Simulation summary

* Ni2PtCo3 (No. 156), (11-20)-oriented surface, film thickness 7.7 Å: DFT-PBEsol workfunction 4.72 eV
* Ga4Mn3 (No. 166): DFT-PBEsol polycrystalline transverse sound velocity 2.558 km/s, θD from elastic constants 354.6 K
* NiWSi (No. 62): DFT-PBEsol D(E) averaged from about 0.4 eV below to about 0.4 eV above EF 0.517 states/eV per atom
* Al2ScLa (No. 123): MGGAC calculated bandgap energy 0.00 eV
* SnGeTe4 (No. 82): DFT (LDA) volume per atom 32.5 A^3/atom
* SnGeTe2 (No. 43), neutral missing germanium atom, 32-atom cell, chemical potentials of the pure elements: DFT-r2SCAN formation enthalpy 0.31 eV
* ScZr3Sn2 (P-4m2), neutral C interstitial, 24-atom cell: vdW-DF3-opt1 D(E) averaged from about 0.4 eV below to about 0.4 eV above EF 0.776 states/eV per atom
* Cu6Sr2As5 (No. 139), (101)-oriented surface, film thickness 4.1 Å: DFT-r2SCAN average distance from each atom to its closest neighbor 2.465 angstrom, distance between the top and bottom atomic planes of the slab 4.161 angstrom, smallest interatomic separation 2.392 angstrom
* Rh2CaSi2 (No. 139), (100)-oriented surface, film thickness 6.1 Å: r2SCAN+SOC (remark: doubtful: it includes the strain energy of another functional's geometry) surface formation energy 1.78 J m⁻²
* MnCaF6 (No. 12), (010)-oriented surface, film thickness 14.3 Å: DFT (LDA) net magnetic moment μ 0.38 μ_B/atom
* SnSrS2F (No. 129), (100)-oriented surface, film thickness 3.9 Å: DFT-r2SCAN workfunction 5.05 eV
* La2MgN2 (No. 139), (101)-oriented surface, film thickness 10.8 Å: DFT-HSE06 calculated bandgap energy 0.00 eV
* AmP (Fm-3m), (110) surface, 8.0 Å film: DFT-r2SCAN net magnetic moment μ 3.00 μ_B/atom
* SnAu2Sb (No. 160): MACE-MPA-0 (machine-learned potential) bulk modulus B 67 GPa
* Pt2Cu5Ge (Pbam), neutral Ge vacancy, 32-atom cell, from the pure elements: DFT-HSE06 (remark: doubtful: it includes the strain energy of another functional's geometry) formation enthalpy 1.19 eV
* Al2RhRu3Ti2 (No. 25): DFT-r2SCAN D(E) averaged from about 0.4 eV below to about 0.4 eV above EF 0.332 states/eV per atom
* AlYGeO5 (No. 55), magnesium atom occupying an aluminum lattice site, 1-in-4 replacement: PBEsol+SOC total spin moment per cell 1 Bohr magnetons, maximum local spin moment 0.337 Bohr magnetons, magnitude of the largest atomic orbital magnetic moment 0.004 Bohr magnetons
* Sn2ZrS3Se3 (No. 156), arsenic atom occupying a sulfur lattice site (site 3 of 3), 1-in-12 replacement: r2SCAN+D3(BJ) lattice parameter a 3.762 angstrom, c-axis lattice parameter 17.98 angstrom, mean dopant–neighbour distance over the 3 closest atoms 2.685 angstrom, change in average atomic volume -0.428 %
* CuIrHfSc (No. 216), (110)-oriented surface, film thickness 9.1 Å: vdW-DF-cx (remark: doubtful: it includes the strain energy of another functional's geometry) surface formation energy 1.97 J m⁻²
* PdKCsH4 (No. 119), barium atom occupying a cesium lattice site, 1-in-4 replacement: DFT-r2SCAN calculated largest spacing between adjacent energy levels near the Fermi level 2.735 eV, calculated HOMO-LUMO gap 0.000 eV
* HgCd2MgS4 (No. 6): HISS calculated largest spacing between adjacent energy levels near the Fermi level 2.553 eV, calculated HOMO-LUMO gap 2.553 eV
* Co3Ti (No. 166), (0001)-oriented surface, film thickness 12.3 Å: DFT-PBEsol (remark: doubtful) net magnetic moment μ 0.68 μ_B/atom
* BiK2RbI6 (No. 146), tin atom occupying a bismuth lattice site, 1-in-4 replacement: r2SCAN+rVV10 total spin moment per cell 1 Bohr magnetons, maximum local spin moment 0.218 Bohr magnetons
* NbSr6O8 (No. 139): DFT-HSE06 D(E) averaged from about 0.4 eV below to about 0.4 eV above EF 0.300 states/eV per atom
* Gd2SrO4 (No. 227), neutral missing gadolinium atom, simulation box of 28 atoms: DFT-PBEsol total spin moment per cell 46 Bohr magnetons, maximum local spin moment 6.819 Bohr magnetons
* RuKO3 (No. 166), (10-11)-oriented surface, film thickness 17.9 Å: mBEEF (remark: doubtful: it includes the strain energy of another functional's geometry) surface formation energy 0.36 J m⁻²
* AuPd3Ca2Si4 (No. 115), neutral missing calcium atom, 40-atom cell, chemical potentials of the pure elements: WC (remark: doubtful: it includes the strain energy of another functional's geometry) formation enthalpy 4.11 eV
* Pt2YMg (No. 225): DFT-HSE06 D(E) averaged from about 0.4 eV below to about 0.4 eV above EF 0.368 states/eV per atom
* Ag2Mn2AsS6 (No. 12): PET-OMat-S (machine-learned potential) (remark: not the ground state) enthalpy of formation -0.32 eV atom⁻¹
* Zn6Hg2SeS7 (No. 1), pair arrangement: intermediate: DD-r2SCANH calculated largest spacing between adjacent energy levels near the Fermi level 2.297 eV, calculated HOMO-LUMO gap 2.297 eV
* AlIn4P5 (No. 119): HSEsol calculated bandgap energy 1.70 eV [experiment: Al0.2In0.8P (P63mc): band gap 1.8 eV (nanostructure, 300 K, broad cathodoluminescence peak assigned to the shell)]
* Ga2Pd4ZrSc (No. 187), platinum atom occupying a palladium lattice site (next to 3 Ga, 4 Pd, 3 Sc and 1 Zr), 1-in-16 replacement: r2SCAN+SOC (remark: doubtful: it includes the strain energy of another functional's geometry) substitution energy -0.57 eV